Simulation summary

Pb2TiSnO6 (space group P4/mmm, #123) by DFT-PBEsol → mean atomic volume 12.8 A^3/atom
Al4TeSe2S (space group P3m1, #156) by vdW-DF-cx → mean atomic volume 25.4 A^3/atom
Tl3GeF7 (space group P4/mbm, #127), -1.6% biaxial strain in the (001) plane by DFT-r2SCAN → mean atomic volume 16.8 A^3/atom
Cs2VP2 (space group Ibam, #72) by DFT-PBE → mean atomic volume 34.8 A^3/atom
AlAg (space group Cmmm, #65) by DFT-PBEsol → mean atomic volume 16.5 A^3/atom; vs experimental value: AlAg (R-3m): volume 17.18 Å³/atom (diffraction)
VTaTiC3 (space group P3m1) by DFT-PBEsol → mean atomic volume 9.9 A^3/atom
YIn2GaN4 (space group I4/mmm, #139) by MACE-MPA-0 (machine-learned potential) → mean atomic volume 12.8 A^3/atom
MnPtNi2 (space group Pmmm, #47), -1% uniaxial strain along [001] by DFT-PBE → mean atomic volume 12.8 A^3/atom